* Sn2In2Te5 (P-3m1): rev-vdW-DF2 formation energy -0.26 eV per atom
* SnGe8Si3 (P3m1): MACE-MPA-0 (machine-learned potential) formation energy 0.04 eV per atom
* rhombohedral Al2CoFe4 (R-3m), at 2 GPa: MACE-MPA-0 (machine-learned potential) mean atomic volume 11.8 Å³ per atom
* tetragonal Ba2CoNPt (P4/mmm), at 2 GPa: HISS electronic DOS in a window of about ±0.4 eV centered on the Fermi energy 0.056 states/eV per atom, highest spin magnetic moment among all atomic sites 1.754 Bohr magnetons
* tetragonal NiO2Rb3 (P42/mnm), +2.25% uniaxial strain along [110]: r2SCAN meta-GGA mean atomic volume 24.2 Å³ per atom
* tetragonal In2PdRh (P4/mmm), P4/mmm order with 67% unlike pairs: DFT (PBEsol) (remark: doubtful) electronic DOS in a window of about ±0.4 eV centered on the Fermi energy 0.466 states/eV per atom, E − E(Fm-3m ordering) -12.59 meV atom⁻¹
* tetragonal Al5CoMn4 (P4/mmm): r2SCAN meta-GGA reflectivity R(λ = 589 nm) 49.14 %, 589 nm refractive index 2.634, optical constant k at λ = 589 nm 2.740, 193 nm refractive index 2.025, optical constant k at λ = 193 nm 2.333
* ε-Bi2O3, -3.6% biaxial strain in the (001) plane: r2SCAN meta-GGA mean atomic volume 17.0 Å³ per atom; vs experiment: unstrained Bi2O3 (Pccn): volume = 17.62 Å³/atom (293 K, diffraction)
* monoclinic Al2F8Hf (C2/m), +2% biaxial strain in the (010) plane, other dimensions held: DD-PBE0 computed energy band gap 5.83 eV
* Ru2Al3 (I4/mmm), -1.5% biaxial strain in the (001) plane: DFT (PBEsol) mean atomic volume 13.2 Å³ per atom
* rhombohedral As4Ga4PSb (R3m): r2SCAN meta-GGA mean atomic volume 24.3 Å³ per atom
* tetragonal Cd6MgS8Zn (P-42m): r2SCAN meta-GGA mean atomic volume 24.3 Å³ per atom
* CeGaO3 (R-3c): r2SCAN meta-GGA highest spin magnetic moment among all atomic sites 0.974 Bohr magnetons
* monoclinic Ge3Mo2Si3Ti (C2): mBEEF electronic DOS in a window of about ±0.2 eV centered on the Fermi energy 0.364 states/eV per atom
* rhombohedral AlB2Ga2N5 (R3m): PET-MAD-S 1.6 (machine-learned potential) second-order elastic constant C44 118.9 GPa, νH 0.293, Vickers hardness HV from an empirical formula 17.30 GPa, polycrystalline longitudinal elastic wave velocity vl 9.056 km s⁻¹, isotropic aggregate VS 4.897 km s⁻¹, elastic-constant Debye temperature TD 783.2 K
* Sc2In2SbTe3 (Imm2): PET-OMat-S (machine-learned potential) bulk modulus 41 GPa